With PBEsol, we obtain for TaAg6Al5 in Cmmm a lowest zone-center optical phonon frequency (negative if imaginary) of -45.72 1/cm.

Calculations on Sn₂BiSbSe₂S₃ in #8 with PBEsol yield a 589 nm reflectivity of 55.13 %, an index of refraction at 589 nm of 4.036, an optical extinction coefficient at a wavelength of 589 nm of 3.258, an index of refraction at 193 nm of 1.115 and an optical extinction coefficient at a wavelength of 193 nm of 1.564.

Calculations on the Zr-Mn-Pd compound ZrMn₃Pd₁₂ in #123 with r2SCAN yield an average DOS within approximately ±0.4 eV of the Fermi level of 0.671 states/eV per atom, a spin polarization around the Fermi energy of -14.11 % and a maximum site-projected spin moment of 4.176 μB.

Calculations on GeCl3F3Si in C2/m (at 3 GPa) with LDA yield a harmonic mean of the directional hole effective masses of 1.326 m0.

Calculations on Zn2GeTiP4 in I-4 with SevenNet-0 (machine-learned potential) yield a K0 of 63 GPa.

With SevenNet-0 (machine-learned potential), we obtain for BaSrScNbO₆ in #146 a mean atomic volume of 14.0 Å³/atom.

Calculations on the barium lutetium oxide Ba₂Lu₂O₅ in #46 ((100) plane strained biaxially by -0.75%) with PBEsol yield a strain energy of 1.149 meV atom⁻¹ and an average in-plane stress (tensile positive) of -1.224 GPa.

As measured, Cr2N (P-31m) has a volume of 9.97 Å³/atom (diffraction). With PET-OMat-S (machine-learned potential), we obtain for beta-Cr₂N a mean atomic volume of 9.6 Å³/atom.

With HSEsol, we obtain for the calcium titanium selenide Ca₂TiSe₄ in #65 a calculated minimum direct band gap of 1.149 eV and a 50th-percentile optical transition energy of 4.337 eV.

Calculations on the zirconium titanium oxide Zr₃TiO₈ in #121 ((001) plane strained biaxially by +1.6%) with PET-MAD-S 1.6 (machine-learned potential) yield a strain energy of 8.752 meV atom⁻¹ and an average in-plane stress (tensile positive) of 7.720 GPa.

Calculations on C20H8I2Mn2O8S2 in P-1 with rVV10 (remark: without LO-TO splitting) yield a highest-frequency Γ mode without LO–TO splitting of 3142 1/cm.

Calculations on the zirconium iridium germanide Zr₄Ir₇Ge₆ in #229 with PET-OMat-S (machine-learned potential) yield a lowest zone-center optical phonon frequency (negative if imaginary) of -34.08 1/cm.

When unstrained PdCu3 (Pm-3m) is measured, the volume is 12.56 Å³/atom (diffraction). Calculations on L12 PdCu3 in Pm-3m (+1% uniaxial strain along [001]) with r2SCAN yield a mean atomic volume of 12.5 Å³/atom.

Calculations on the sodium rhenium fluoride NaReF₆ in #166 with SevenNet-l3i5 (machine-learned potential) yield a mean atomic volume of 14.7 Å³/atom.

With r2SCAN, we obtain for K₂NaLiPbO₄ in #8 a mean atomic volume of 15.1 Å³/atom.

Calculations on CsPdC2N2Br in I4/mmm (at 2 GPa) with r2SCAN yield a mean atomic volume of 22.9 Å³/atom.

Calculations on Zr2Fe3Ni in R-3m with SevenNet-l3i5 (machine-learned potential) (remark: not the ground state) yield a lowest zone-center optical phonon frequency (negative if imaginary) of 114.7 1/cm.

With SCAN, we obtain for Fe₃Se₃S in #166 an average DOS within approximately ±0.4 eV of the Fermi level of 0.867 states/eV per atom, a spin polarization around the Fermi energy of -15.74 % and a maximum site-projected spin moment of 3.016 μB.

With PET-MAD-S 1.6 (machine-learned potential), we obtain for Ba4Ru2SO7 in C2/m a lowest zone-center optical phonon frequency (negative if imaginary) of -71.86 1/cm.

Experimentally, Sc2O3 (Ia-3) has a formation enthalpy of -1908 kJ/mol. Calculations on the scandium oxide Sc₂O₃ in #167 with AM05 (remark: doubtful: it includes the strain energy of another functional's geometry) yield a heat of formation of -3.51 eV atom⁻¹.

With r2SCAN, we obtain for the Y-Sc-Au compound YSc₂Au₃ in #123 an optical extinction coefficient at a wavelength of 589 nm of 2.064 and an optical extinction coefficient at a wavelength of 193 nm of 2.425.

Calculations on the Zr-Co-Ni-Zn compound Zr₄Co₂NiZn in #166 with PBEsol yield an average DOS within approximately ±0.2 eV of the Fermi level of 0.988 states/eV per atom, an arithmetic mean of the Voigt and Reuss shear moduli of 23.34 GPa, a Hill Young's modulus EH of 66.50 GPa, an elastic stiffness constant C11 of 188.8 GPa, an elastic stiffness constant C12 of 135.3 GPa and an elastic stiffness constant C13 of 127.8 GPa.

Calculations on the indium aluminum arsenide InAlAs₂ in #156 with PBEsol yield a heat of formation of -0.28 eV atom⁻¹.

Calculations on Pb₂MgSTeSe in #8 with r2SCAN yield a calculated VBM–CBM gap of 0.81 eV.